Relaxed structures from a DFT study of Ni on Nb's site in Nb2O5 (C2/c)

They can include metastable forms and reference structures, such as a clean host or a free molecule. Learned potentials proposed many of the starting structures, and made any amorphous part.

A periodic cell (Nb19NiO50, charge -3, net moment 2 μB), relaxed in HSE06 with forces of up to 0.23 eV/Å left:
70
Lattice="6.3972 -7.3394 0.0298 -7.8231 -2.4465 5.3619 -4.9713 -7.3394 -5.4214" pbc="T T T"
Nb -0.603 -13.544 -4.089
O -5.361 -6.826 -4.068
Nb -3.537 -11.104 -4.021
Ni -3.475 -6.133 -3.908
O -1.715 -15.047 -3.393
O -1.741 -10.114 -3.418
O 2.157 -11.927 -2.799
O -4.244 -9.516 -2.83
O -0.717 -12.501 -2.591
O -7.118 -10.054 -2.617
O -0.744 -7.592 -2.585
O -3.211 -11.86 -2.071
O 3.159 -9.426 -2.009
O -3.226 -7.01 -1.979
O -6.072 -12.741 -1.393
Nb -1.502 -11.066 -1.42
Nb 2.101 -10.97 -1.355
O 0.322 -10.346 -1.379
Nb -7.815 -8.514 -1.412
Nb -4.213 -8.519 -1.367
O -6.027 -7.886 -1.369
Nb -1.475 -6.074 -1.389
O 0.351 -5.454 -1.354
Nb 2.138 -6.069 -1.312
Nb -4.347 -13.62 -1.224
O -8.812 -11.92 -0.753
O -2.386 -14.329 -0.687
O -2.454 -9.44 -0.697
O 3.957 -7.001 -0.672
O -2.449 -4.55 -0.7
O -4.918 -14.948 -0.234
O -4.939 -10.029 -0.12
O 1.469 -7.618 -0.13
O -4.947 -5.136 -0.124
O 1.458 -2.712 -0.076
O -7.85 -14.425 0.066
O -1.454 -11.951 0.12
O -7.812 -9.506 0.063
O -1.456 -7.058 0.1
O -1.465 -2.175 0.1
O -10.255 -10.208 0.558
O -3.957 -12.567 0.672
O -3.955 -7.647 0.694
O 2.391 -5.226 0.65
O -3.944 -2.766 0.702
O -6.763 -11.655 1.277
Nb -8.643 -11.004 1.276
Nb -5.008 -11.048 1.337
O -0.357 -9.216 1.342
Nb -2.157 -8.61 1.299
O -6.75 -6.775 1.329
Nb -8.572 -6.162 1.304
O -0.385 -4.331 1.317
Nb -2.181 -3.695 1.32
Nb 1.447 -8.55 1.397
Nb -4.98 -6.121 1.365
O -3.15 -10.107 1.997
O -9.473 -7.641 1.99
O -3.152 -5.226 1.994
O -5.649 -9.527 2.568
O 0.77 -7.084 2.551
O -5.623 -4.655 2.615
O -2.162 -7.595 2.775
O -8.566 -5.137 2.78
O -4.666 -7.021 3.36
O -4.654 -2.121 3.373
Nb -2.885 -10.983 4.003
O -1.082 -10.34 4.019
Nb -2.85 -6.073 4.014
Nb -5.69 -3.605 4.113

A periodic cell (Nb19NiO50, charge -5), relaxed in HSE06 with forces of up to 0.15 eV/Å left:
70
Lattice="6.3972 -7.3394 0.0298 -7.8231 -2.4465 5.3619 -4.9713 -7.3394 -5.4214" pbc="T T T"
Nb -0.593 -13.538 -4.101
O -5.347 -6.827 -4.071
Nb -3.54 -11.098 -4.015
Ni -3.47 -6.127 -3.903
O -1.705 -15.03 -3.39
O -1.727 -10.122 -3.413
O 2.139 -11.907 -2.813
O -4.239 -9.525 -2.829
O -0.714 -12.503 -2.591
O -7.111 -10.039 -2.625
O -0.758 -7.589 -2.583
O -3.214 -11.862 -2.08
O 3.161 -9.436 -2.006
O -3.253 -7.023 -1.97
O -6.065 -12.74 -1.397
Nb -1.493 -11.065 -1.418
O 0.311 -10.355 -1.359
Nb -7.813 -8.521 -1.422
O -6.039 -7.873 -1.373
Nb -1.47 -6.065 -1.416
Nb 2.107 -10.994 -1.34
Nb -4.216 -8.521 -1.35
Nb 2.151 -6.078 -1.283
O 0.357 -5.477 -1.339
Nb -4.35 -13.625 -1.209
O -8.811 -11.919 -0.751
O -2.398 -14.333 -0.691
O -2.452 -9.454 -0.701
O 3.972 -6.993 -0.655
O -2.467 -4.537 -0.692
O -4.94 -14.968 -0.24
O -4.943 -10.034 -0.112
O 1.482 -7.613 -0.121
O -4.947 -5.145 -0.126
O 1.456 -2.716 -0.09
O -7.84 -14.415 0.065
O -1.465 -11.958 0.127
O -7.805 -9.507 0.065
O -1.471 -7.056 0.094
O -1.472 -2.177 0.088
O -10.254 -10.204 0.565
O -3.962 -12.573 0.66
O -3.961 -7.663 0.682
O 2.414 -5.223 0.664
O -3.96 -2.769 0.704
O -6.767 -11.646 1.298
Nb -8.643 -11.007 1.269
O -0.362 -9.197 1.323
Nb -2.165 -8.581 1.272
O -6.769 -6.762 1.332
Nb -8.576 -6.175 1.295
O -0.372 -4.34 1.313
Nb -2.173 -3.675 1.289
Nb -4.999 -11.039 1.367
Nb 1.444 -8.56 1.414
Nb -4.97 -6.111 1.397
O -3.172 -10.104 2.006
O -9.51 -7.663 1.985
O -3.145 -5.207 1.99
O -5.65 -9.531 2.573
O 0.761 -7.072 2.558
O -5.628 -4.658 2.608
O -2.15 -7.58 2.775
O -8.566 -5.147 2.781
O -4.627 -7.017 3.347
O -4.636 -2.105 3.36
Nb -2.886 -10.982 3.968
O -1.062 -10.357 4.016
Nb -2.855 -6.084 3.993
Nb -5.682 -3.613 4.129

A periodic cell (Nb19NiO50, charge -5), relaxed in HSE06 with forces of up to 0.17 eV/Å left:
70
Lattice="6.3972 -7.3394 0.0298 -7.8231 -2.4465 5.3619 -4.9713 -7.3394 -5.4214" pbc="T T T"
Nb -0.595 -13.568 -4.129
O -5.349 -6.845 -4.075
Nb -3.541 -11.1 -4.015
Ni -3.481 -6.14 -3.884
O -1.719 -15.033 -3.388
O -1.732 -10.118 -3.414
O 2.142 -11.944 -2.809
O -4.249 -9.525 -2.835
O -0.72 -12.502 -2.616
O -7.139 -10.042 -2.645
O -0.728 -7.611 -2.582
O -3.221 -11.866 -2.079
O 3.119 -9.439 -2.02
O -3.27 -7.025 -1.981
O -6.055 -12.738 -1.401
Nb -1.474 -11.081 -1.437
Nb 2.131 -10.994 -1.351
O 0.314 -10.361 -1.36
Nb -7.803 -8.536 -1.437
Nb -4.206 -8.532 -1.352
O -6.037 -7.891 -1.368
Nb -1.473 -6.11 -1.418
Nb 2.156 -6.055 -1.29
O 0.418 -5.449 -1.348
Nb -4.345 -13.624 -1.2
O -8.801 -11.919 -0.751
O -2.393 -14.349 -0.697
O -2.445 -9.457 -0.708
O -2.513 -4.488 -0.658
O 3.955 -6.961 -0.632
O -4.935 -14.958 -0.22
O -4.947 -10.038 -0.124
O 1.461 -7.61 -0.127
O -4.974 -5.143 -0.112
O 1.46 -2.707 -0.068
O -7.82 -14.402 0.075
O -1.458 -11.979 0.107
O -7.807 -9.521 0.056
O -1.467 -7.05 0.122
O -1.467 -2.175 0.102
O -10.264 -10.188 0.578
O -3.967 -12.557 0.664
O -3.956 -7.666 0.688
O 2.414 -5.216 0.666
O -3.98 -2.752 0.71
O -6.765 -11.665 1.284
Nb -8.641 -11.008 1.27
O -0.365 -9.206 1.328
Nb -2.177 -8.579 1.289
Nb -8.579 -6.178 1.287
O -0.38 -4.343 1.318
Nb -2.176 -3.699 1.26
Nb -5.02 -11.028 1.367
Nb 1.43 -8.548 1.399
O -6.75 -6.771 1.355
Nb -4.986 -6.092 1.402
O -3.141 -10.1 1.992
O -9.483 -7.652 2.007
O -3.135 -5.222 1.993
O -5.633 -9.517 2.551
O 0.764 -7.069 2.561
O -5.633 -4.648 2.606
O -2.144 -7.598 2.788
O -8.56 -5.134 2.768
O -4.624 -6.999 3.359
O -4.661 -2.106 3.361
Nb -2.872 -11.014 3.964
O -1.036 -10.326 4.007
Nb -2.853 -6.07 4.011
Nb -5.693 -3.577 4.129

A periodic cell (Nb19NiO50, charge -1, net moment 2 μB), relaxed in HSE06:
70
Lattice="6.3972 -7.3394 0.0298 -7.8231 -2.4465 5.3619 -4.9713 -7.3394 -5.4214" pbc="T T T"
Nb -0.57 -13.539 -4.06
Nb -3.515 -11.07 -4.083
O -5.246 -6.741 -4.025
Ni -3.465 -6.089 -3.812
O -1.702 -15.019 -3.39
O -1.759 -10.137 -3.388
O 2.138 -11.883 -2.798
O -4.246 -9.526 -2.834
O -0.741 -12.478 -2.589
O -7.126 -10.062 -2.606
O -0.759 -7.591 -2.593
O -3.272 -6.951 -2.103
O -3.277 -11.911 -2.039
O 3.162 -9.416 -2.004
Nb -1.41 -10.99 -1.402
Nb -7.817 -8.548 -1.423
Nb -4.23 -8.521 -1.382
O -6.037 -7.883 -1.389
Nb -1.449 -6.067 -1.405
O 0.354 -5.441 -1.368
Nb -4.199 -13.404 -1.336
O -6.018 -12.87 -1.314
Nb 2.159 -10.96 -1.33
O 0.339 -10.31 -1.319
Nb 2.154 -6.074 -1.303
O -8.805 -11.936 -0.754
O -2.514 -14.39 -0.675
O -2.453 -9.446 -0.734
O -2.451 -4.541 -0.703
O 3.98 -6.999 -0.643
O -4.942 -15.109 -0.054
O -4.941 -10.029 -0.143
O 1.469 -7.589 -0.106
O -4.951 -5.13 -0.124
O 1.444 -2.728 -0.129
O -7.846 -14.439 0.086
O -1.497 -11.993 0.08
O -7.815 -9.511 0.061
O -1.486 -7.069 0.058
O -1.455 -2.179 0.102
O -10.265 -10.219 0.553
O -3.977 -12.577 0.671
O -3.958 -7.645 0.657
O 2.424 -5.221 0.678
O -3.942 -2.757 0.698
O -6.77 -11.645 1.279
Nb -8.654 -11.006 1.269
Nb -5.015 -11.038 1.33
O -0.354 -9.198 1.328
Nb -2.174 -8.605 1.305
O -6.778 -6.772 1.301
Nb -8.593 -6.162 1.289
O -0.367 -4.342 1.343
Nb -2.157 -3.717 1.325
Nb 1.454 -8.578 1.385
Nb -4.985 -6.12 1.355
O -3.147 -10.11 1.987
O -9.592 -7.69 1.951
O -3.133 -5.232 1.992
O -5.642 -9.525 2.579
O 0.747 -7.094 2.619
O -5.618 -4.652 2.597
O -2.164 -7.601 2.776
O -8.587 -5.173 2.77
O -4.653 -7.024 3.365
O -4.655 -2.112 3.353
Nb -2.887 -10.979 4.011
O -1.079 -10.352 4.001
Nb -2.871 -6.104 4.026
Nb -5.686 -3.589 4.08

A periodic cell (Nb19NiO50, charge -1, net moment 4 μB), relaxed in HSE06 with forces of up to 0.14 eV/Å left:
70
Lattice="6.3972 -7.3394 0.0298 -7.8231 -2.4465 5.3619 -4.9713 -7.3394 -5.4214" pbc="T T T"
Nb -0.616 -13.542 -4.067
Nb -3.521 -11.044 -4.095
O -5.338 -6.81 -4.029
Ni -3.485 -6.149 -3.896
O -1.734 -15.023 -3.377
O -1.755 -10.122 -3.403
O 2.162 -11.964 -2.808
O -4.241 -9.517 -2.844
O -0.752 -12.471 -2.591
O -7.136 -10.051 -2.607
O -0.748 -7.601 -2.582
O -3.27 -11.875 -2.067
O 3.165 -9.446 -2.014
O -3.24 -7 -2.025
Nb -4.182 -13.35 -1.375
Nb -1.384 -10.979 -1.407
Nb 2.179 -10.999 -1.353
Nb -7.813 -8.533 -1.422
Nb -4.217 -8.526 -1.375
O -6.042 -7.886 -1.369
Nb -1.449 -6.085 -1.388
O 0.357 -5.448 -1.354
O -6.017 -12.852 -1.324
O 0.374 -10.319 -1.335
Nb 2.149 -6.072 -1.309
O -2.532 -14.378 -0.676
O -8.82 -11.925 -0.75
O -2.444 -9.45 -0.724
O 3.959 -7.003 -0.651
O -2.444 -4.549 -0.695
O -4.937 -10.045 -0.139
O 1.464 -7.59 -0.101
O -4.937 -5.145 -0.132
O 1.433 -2.711 -0.147
O -4.933 -15.055 -0.046
O -7.835 -14.441 0.079
O -1.492 -11.984 0.062
O -7.83 -9.505 0.062
O -1.466 -7.069 0.094
O -1.462 -2.182 0.096
O -10.296 -10.184 0.579
O -3.987 -12.598 0.659
O -3.956 -7.657 0.677
O 2.409 -5.205 0.667
O -3.947 -2.765 0.686
O -6.778 -11.646 1.278
Nb -8.65 -10.992 1.269
Nb -5.016 -11.044 1.336
O -0.356 -9.213 1.337
Nb -2.171 -8.606 1.315
O -6.762 -6.767 1.301
Nb -8.583 -6.164 1.306
O -0.368 -4.33 1.347
Nb -2.16 -3.709 1.326
Nb 1.451 -8.591 1.378
Nb -4.974 -6.13 1.352
O -3.157 -10.111 1.993
O -9.508 -7.668 1.989
O -3.134 -5.228 1.998
O -5.65 -9.534 2.577
O 0.737 -7.085 2.62
O -5.626 -4.638 2.583
O -2.164 -7.603 2.791
O -8.568 -5.137 2.766
O -4.655 -7.016 3.365
O -4.669 -2.106 3.361
Nb -2.879 -10.973 4.011
O -1.079 -10.325 4.019
Nb -2.869 -6.096 4.028
Nb -5.686 -3.594 4.064

A periodic cell (Nb19NiO50, charge +1, net moment 2 μB), relaxed in HSE06 with forces of up to 0.30 eV/Å left:
70
Lattice="6.3972 -7.3394 0.0298 -7.8231 -2.4465 5.3619 -4.9713 -7.3394 -5.4214" pbc="T T T"
O 1.235 -13.944 -4.426
Nb -0.994 -13.352 -4.136
Nb -3.602 -10.879 -4.038
Ni -3.325 -6.311 -3.603
O -1.706 -14.976 -3.413
O -1.729 -10.11 -3.376
O -4.232 -9.429 -2.852
O 2.243 -12.147 -2.727
O -0.721 -12.498 -2.61
O -7.137 -10.012 -2.605
O -0.67 -7.6 -2.536
O -3.235 -11.824 -2.104
O 3.164 -9.48 -2.067
O -3.121 -7.043 -1.933
Nb -4.113 -13.287 -1.42
Nb -1.358 -10.915 -1.37
O 0.426 -10.358 -1.353
Nb -7.815 -8.534 -1.412
O -6.011 -7.849 -1.398
Nb 2.187 -6.116 -1.413
O -5.978 -12.908 -1.295
Nb 2.226 -11.045 -1.348
Nb -4.253 -8.544 -1.266
Nb -1.351 -6.071 -1.306
O 0.42 -5.415 -1.317
O -2.583 -14.396 -0.678
O -8.821 -11.87 -0.749
O -2.404 -9.441 -0.695
O 3.942 -6.989 -0.712
O -2.399 -4.541 -0.665
O -4.905 -10.088 -0.183
O 1.48 -7.586 -0.124
O -4.907 -5.151 -0.111
O 1.445 -2.671 -0.147
O -1.498 -12.001 0.031
O -7.927 -14.373 0.077
O -7.805 -9.474 0.073
O -1.458 -2.143 0.091
O -1.411 -7.054 0.171
O -5.746 -15.658 0.32
O -4.016 -12.684 0.628
O -10.28 -10.145 0.685
O -3.938 -7.673 0.669
O 2.38 -5.196 0.726
O -3.936 -2.766 0.666
O -6.754 -11.669 1.252
Nb -4.999 -11.113 1.319
Nb -8.626 -10.976 1.317
O -0.343 -9.237 1.333
O -6.743 -6.779 1.291
Nb -8.575 -6.196 1.3
Nb -2.187 -3.675 1.325
Nb -2.16 -8.599 1.35
Nb 1.426 -8.587 1.351
Nb -4.975 -6.133 1.368
O -0.366 -4.282 1.374
O -3.167 -10.119 1.97
O -9.444 -7.683 2.032
O -3.123 -5.206 2.021
O -5.673 -9.537 2.475
O 0.77 -7.076 2.609
O -5.624 -4.611 2.572
O -8.567 -5.133 2.738
O -2.167 -7.61 2.828
O -4.654 -7.008 3.349
O -4.651 -2.076 3.358
Nb -2.859 -10.984 3.972
O -1.062 -10.344 4.008
Nb -2.848 -6.045 4.015
Nb -5.642 -3.586 4.04

A periodic cell (Nb19NiO50, charge +1), relaxed in HSE06 with forces of up to 0.17 eV/Å left:
70
Lattice="6.3972 -7.3394 0.0298 -7.8231 -2.4465 5.3619 -4.9713 -7.3394 -5.4214" pbc="T T T"
O 1.467 -13.975 -4.521
Nb -1.109 -13.306 -4.136
Nb -3.671 -10.791 -3.989
Ni -3.222 -6.231 -3.62
O -1.723 -14.978 -3.396
O -1.727 -10.114 -3.365
O -4.246 -9.361 -2.868
O 2.17 -12.015 -2.792
O -0.728 -12.496 -2.598
O -7.128 -10.017 -2.591
O -0.717 -7.6 -2.545
O -3.262 -11.803 -2.108
O 3.167 -9.45 -2.066
O -3.169 -7.016 -1.876
Nb -4.103 -13.283 -1.413
Nb 2.216 -11.032 -1.36
Nb -1.352 -10.907 -1.376
Nb -7.816 -8.545 -1.414
O -6.015 -7.829 -1.39
Nb 2.158 -6.123 -1.427
O -5.976 -12.941 -1.265
O 0.412 -10.329 -1.307
Nb -1.382 -6.092 -1.287
O 0.401 -5.437 -1.341
Nb -4.266 -8.491 -1.213
O -8.8 -11.926 -0.771
O -2.594 -14.402 -0.677
O -2.392 -9.437 -0.686
O 3.956 -6.984 -0.667
O -2.418 -4.539 -0.672
O -4.893 -10.076 -0.176
O 1.441 -2.689 -0.156
O 1.49 -7.589 -0.12
O -4.901 -5.159 -0.123
O -1.513 -12.011 0.027
O -5.719 -15.674 0.124
O -7.901 -14.44 0.103
O -7.785 -9.478 0.074
O -1.455 -2.149 0.095
O -1.392 -7.05 0.199
O -4.013 -12.682 0.63
O -10.22 -10.201 0.584
O -3.937 -7.681 0.68
O 2.309 -5.179 0.748
O -3.931 -2.757 0.707
O -6.749 -11.687 1.242
Nb -5.008 -11.123 1.32
Nb -8.626 -10.99 1.306
O -6.739 -6.787 1.286
Nb -8.555 -6.176 1.294
Nb -2.21 -3.684 1.334
O -0.339 -9.251 1.356
Nb -2.145 -8.627 1.352
Nb 1.431 -8.581 1.367
Nb -4.978 -6.118 1.37
O -0.389 -4.286 1.378
O -3.153 -10.122 1.983
O -9.45 -7.671 2.027
O -3.109 -5.229 2.033
O -5.679 -9.547 2.466
O 0.76 -7.077 2.618
O -5.604 -4.635 2.557
O -8.567 -5.139 2.744
O -2.162 -7.628 2.837
O -4.658 -7.035 3.362
O -4.648 -2.089 3.367
Nb -2.866 -10.984 3.983
O -1.053 -10.374 4.002
Nb -2.833 -6.094 4.025
Nb -5.63 -3.611 4.048

A periodic cell (Nb19NiO50, charge +3), relaxed in HSE06 with forces of up to 0.17 eV/Å left:
70
Lattice="6.3972 -7.3394 0.0298 -7.8231 -2.4465 5.3619 -4.9713 -7.3394 -5.4214" pbc="T T T"
Nb -0.835 -13.402 -4.055
Nb -3.5 -10.959 -4.039
Ni -3.106 -6.172 -3.929
O 1.363 -13.525 -3.801
O 1.987 -12.385 -3.377
O -1.747 -10.148 -3.362
O -1.701 -14.973 -3.339
O -4.254 -9.494 -2.858
O -0.79 -12.481 -2.559
O -7.088 -10.148 -2.629
O -0.688 -7.615 -2.556
O -3.176 -6.965 -2.169
O -3.27 -11.855 -2.009
O 3.117 -9.547 -2.043
Nb -7.731 -8.772 -1.541
O -6.101 -12.762 -1.362
Nb -1.448 -10.924 -1.361
O 0.385 -10.379 -1.401
Nb -4.245 -8.464 -1.396
O -6.034 -7.874 -1.444
Nb -1.398 -6.117 -1.372
Nb -4.341 -13.224 -1.306
Nb 2.145 -6.112 -1.322
O 0.376 -5.438 -1.32
Nb 2.166 -10.814 -1.015
O -8.881 -11.911 -0.753
O -2.444 -9.434 -0.725
O -2.478 -4.561 -0.686
O 3.972 -7.013 -0.632
O -2.889 -14.645 -0.476
O -4.227 -15.117 -0.226
O -4.92 -10.024 -0.17
O -4.971 -5.206 -0.219
O 1.46 -7.563 -0.06
O 1.443 -2.723 -0.126
O -7.778 -9.553 0.038
O -7.891 -14.395 0.071
O -1.531 -12.039 0.058
O -1.493 -7.079 0.112
O -1.502 -2.22 0.12
O -4.003 -12.595 0.643
O -10.223 -10.179 0.62
O -3.974 -7.664 0.637
O -4.032 -2.76 0.627
O 2.48 -5.222 0.749
O -6.753 -11.672 1.25
Nb -2.046 -3.837 1.244
Nb -8.58 -11.015 1.301
Nb -5.012 -11.01 1.315
O -0.395 -9.215 1.348
Nb -2.222 -8.596 1.347
O -6.795 -6.775 1.272
Nb -8.559 -6.086 1.344
Nb -5 -6.138 1.304
O -0.315 -4.428 1.37
Nb 1.299 -8.418 1.506
O -3.171 -5.225 1.936
O -3.172 -10.135 2.034
O -9.505 -7.665 2.052
O -5.666 -9.551 2.569
O 0.7 -7.001 2.626
O -5.668 -4.633 2.564
O -2.185 -7.595 2.807
O -8.545 -5.142 2.825
O -4.687 -7.018 3.347
O -4.644 -2.129 3.283
Nb -2.857 -10.955 4.041
Nb -2.975 -6.102 4.005
Nb -5.666 -3.615 4.035
O -1.088 -10.33 4.131

A periodic cell (Nb19NiO50, charge -2, net moment 3 μB), relaxed in HSE06 with forces of up to 0.20 eV/Å left:
70
Lattice="6.3972 -7.3394 0.0298 -7.8231 -2.4465 5.3619 -4.9713 -7.3394 -5.4214" pbc="T T T"
Nb -0.614 -13.549 -4.072
Nb -3.525 -11.061 -4.067
O -5.366 -6.823 -4.058
Ni -3.484 -6.097 -3.92
O -1.735 -15.04 -3.383
O -1.752 -10.126 -3.409
O 2.151 -11.922 -2.808
O -4.239 -9.525 -2.834
O -0.742 -12.486 -2.582
O -7.131 -10.058 -2.606
O -0.753 -7.598 -2.59
O -3.256 -11.895 -2.032
O 3.164 -9.43 -2.006
O -3.236 -7.011 -1.986
Nb -4.226 -13.44 -1.356
Nb -1.424 -11.016 -1.407
Nb 2.146 -10.984 -1.352
Nb -7.813 -8.53 -1.419
Nb -4.217 -8.52 -1.37
O -6.041 -7.881 -1.372
Nb -1.476 -6.086 -1.389
O -6.026 -12.847 -1.335
O 0.35 -10.32 -1.35
Nb 2.134 -6.075 -1.309
O 0.35 -5.459 -1.349
O -8.805 -11.934 -0.76
O -2.487 -14.37 -0.684
O -2.446 -9.454 -0.708
O 3.954 -7.002 -0.655
O -2.444 -4.55 -0.693
O -4.88 -14.999 -0.192
O -4.942 -10.03 -0.129
O 1.469 -7.613 -0.124
O -4.942 -5.138 -0.128
O 1.437 -2.721 -0.121
O -7.852 -14.435 0.085
O -1.458 -11.972 0.09
O -7.818 -9.51 0.06
O -1.457 -7.067 0.101
O -1.465 -2.181 0.104
O -10.267 -10.217 0.546
O -3.954 -12.553 0.676
O -3.958 -7.65 0.688
O 2.394 -5.218 0.667
O -3.946 -2.769 0.695
O -6.768 -11.655 1.275
Nb -8.649 -11.003 1.268
Nb -5.01 -11.045 1.336
O -0.355 -9.214 1.347
Nb -2.168 -8.607 1.31
O -6.76 -6.764 1.311
Nb -8.593 -6.154 1.316
O -0.373 -4.333 1.349
Nb -2.166 -3.711 1.326
Nb 1.455 -8.585 1.377
Nb -4.983 -6.12 1.362
O -3.152 -10.103 2.002
O -9.483 -7.641 2.004
O -3.132 -5.23 1.997
O 0.756 -7.051 2.548
O -5.655 -9.527 2.572
O -5.618 -4.645 2.601
O -2.163 -7.603 2.788
O -8.56 -5.129 2.782
O -4.658 -7.021 3.368
O -4.667 -2.107 3.354
Nb -2.886 -10.977 4.016
O -1.082 -10.331 4.019
Nb -2.88 -6.107 4.027
Nb -5.692 -3.583 4.087

A periodic cell (Nb19NiO50, charge +2, net moment 3 μB), relaxed in HSE06 with forces of up to 0.21 eV/Å left:
70
Lattice="6.3972 -7.3394 0.0298 -7.8231 -2.4465 5.3619 -4.9713 -7.3394 -5.4214" pbc="T T T"
O 1.211 -13.919 -4.4
Nb -1.016 -13.352 -4.14
Nb -3.606 -10.872 -4.039
Ni -3.363 -6.258 -3.567
O -1.713 -14.984 -3.379
O -1.717 -10.078 -3.399
O -4.228 -9.407 -2.867
O 2.242 -12.111 -2.725
O -0.733 -12.483 -2.623
O -7.159 -10.027 -2.587
O -0.653 -7.613 -2.541
O -3.237 -11.808 -2.117
O 3.193 -9.472 -2.041
O -3.146 -7.02 -1.917
Nb -4.12 -13.28 -1.434
Nb -1.358 -10.925 -1.363
Nb -7.844 -8.546 -1.404
O -6.041 -7.904 -1.35
Nb 2.193 -6.115 -1.431
O -5.984 -12.913 -1.294
Nb 2.228 -11.019 -1.334
O 0.421 -10.347 -1.349
Nb -4.245 -8.543 -1.274
Nb -1.343 -6.065 -1.316
O 0.423 -5.415 -1.322
O -2.588 -14.402 -0.69
O -8.841 -11.857 -0.743
O -2.42 -9.448 -0.701
O 3.943 -6.983 -0.709
O -2.389 -4.541 -0.661
O -4.906 -10.114 -0.193
O 1.489 -7.582 -0.125
O -4.898 -5.17 -0.139
O 1.464 -2.593 -0.119
O -1.488 -12.006 0.035
O -7.951 -14.363 0.07
O -7.958 -9.517 0.102
O -1.442 -2.135 0.119
O -1.408 -7.065 0.161
O -5.788 -15.632 0.331
O -3.99 -12.68 0.624
O -3.932 -7.698 0.656
O 2.369 -5.183 0.72
O -3.929 -2.767 0.666
O -10.361 -10.058 0.78
O -6.686 -11.729 1.322
Nb -4.881 -11.088 1.323
O -0.333 -9.247 1.329
Nb -2.124 -8.586 1.336
Nb 1.435 -8.577 1.346
O -6.738 -6.805 1.275
Nb -8.557 -6.203 1.308
Nb -4.961 -6.172 1.322
Nb -2.19 -3.678 1.33
Nb -8.438 -11.064 1.355
O -0.358 -4.273 1.369
O -3.162 -10.131 1.957
O -9.447 -7.691 2.036
O -3.14 -5.209 2.013
O -5.666 -9.536 2.459
O -5.669 -4.62 2.482
O 0.766 -7.066 2.599
O -8.555 -5.142 2.744
O -2.171 -7.608 2.818
O -4.661 -6.999 3.332
O -4.674 -2.093 3.352
Nb -5.651 -3.641 3.941
Nb -2.85 -10.988 3.998
O -1.058 -10.346 3.994
Nb -2.859 -6.047 4.006

A periodic cell (Nb19NiO50, charge +4, net moment 3 μB), relaxed in HSE06 with forces of up to 0.46 eV/Å left:
70
Lattice="6.3972 -7.3394 0.0298 -7.8231 -2.4465 5.3619 -4.9713 -7.3394 -5.4214" pbc="T T T"
Nb -1.076 -13.353 -4.103
Nb -3.569 -10.807 -3.974
Ni -3.069 -6.188 -3.998
O 1.384 -13.516 -3.924
O 1.946 -12.48 -3.47
O -1.739 -10.113 -3.393
O -1.73 -15.004 -3.282
O -4.307 -9.44 -2.865
O -0.756 -12.483 -2.591
O -7.1 -10.148 -2.594
O -0.692 -7.639 -2.544
O -3.225 -7.008 -2.054
O -3.242 -11.822 -2.026
O 3.149 -9.538 -1.99
Nb -7.726 -8.762 -1.562
Nb -1.436 -10.966 -1.351
O 0.399 -10.367 -1.398
O -6.052 -7.892 -1.376
Nb -1.417 -6.138 -1.368
Nb 2.105 -6.138 -1.37
Nb -4.347 -13.213 -1.344
O -6.119 -12.79 -1.332
Nb -4.219 -8.443 -1.316
O 0.344 -5.451 -1.328
Nb 2.167 -10.752 -0.942
O -8.896 -11.934 -0.77
O -2.46 -9.463 -0.707
O -2.761 -14.548 -0.555
O 3.964 -7.008 -0.61
O -2.473 -4.551 -0.649
O -4.123 -14.983 -0.367
O -4.946 -5.214 -0.252
O -4.951 -10.072 -0.168
O 1.491 -7.595 -0.086
O 1.453 -2.614 -0.097
O -7.908 -14.436 0.093
O -1.49 -12.042 0.067
O -7.975 -9.598 0.068
O -1.481 -7.091 0.135
O -1.471 -2.215 0.162
O -3.969 -12.592 0.641
O -10.149 -10.089 0.594
O -3.976 -7.699 0.645
O -4.012 -2.746 0.694
O 2.349 -5.19 0.755
O -6.679 -11.763 1.331
Nb -8.407 -11.101 1.349
Nb -4.899 -11.015 1.327
Nb -2.18 -8.606 1.344
O -6.774 -6.798 1.276
Nb -4.996 -6.153 1.269
Nb -2.047 -3.87 1.254
O -0.39 -9.259 1.351
Nb -8.542 -6.112 1.366
O -0.318 -4.426 1.397
Nb 1.276 -8.389 1.518
O -3.186 -10.134 2.04
O -3.177 -5.243 1.953
O -9.494 -7.638 2.073
O -5.711 -9.556 2.524
O 0.674 -6.931 2.53
O -5.701 -4.639 2.469
O -2.182 -7.611 2.813
O -8.536 -5.113 2.825
O -4.705 -7.036 3.347
O -4.679 -2.125 3.264
Nb -5.655 -3.657 3.934
Nb -2.991 -6.143 4.009
Nb -2.833 -10.966 4.085
O -1.06 -10.323 4.142
